Computed values

## CrB-type CaSi in Cmcm, at 6 GPa
PBEsol results
electrical resistivity at 300 K: 28.1 μΩ·cm
measured: CaSi (Cmcm) at ambient pressure: resistivity 282 μΩ cm (polycrystal, 273 K)

## zincblende zinc sulfide in F4̄3m, at 2.5 GPa
PBEsol results
Hill-averaged Poisson ratio: 0.330
polycrystalline longitudinal sound velocity: 5.619 km s⁻¹
aggregate shear-wave velocity VS: 2.830 km s⁻¹
Debye temperature from elastic constants: 356.0 K
measured: ZnS (F-43m) at ambient pressure: Poisson's ratio 0.32 (295 K, Voigt-Reuss-Hill average of measured elastic constants); ZnS (cubic, F-43m) at ambient pressure: Debye temperature 330 K; ZnS (sphalerite, F-43m) at ambient pressure: longitudinal speed of sound 5.31 km/s, transverse speed of sound 2.56 km/s (mean value for mineral)

## zinc-blende AlAs in F-43m, +0.75% biaxial strain in the (110) plane
PBEsol results
remark: without LO-TO splitting
highest optical phonon frequency at Γ: 351 cm^-1
measured: unstrained AlAs (zinc blende, F-43m): highest zone-centre phonon 363 cm⁻¹ (Raman)

## hexagonal close-packed zirconium
PBE results
remark: without LO-TO splitting
highest optical phonon frequency at Γ: 150 cm^-1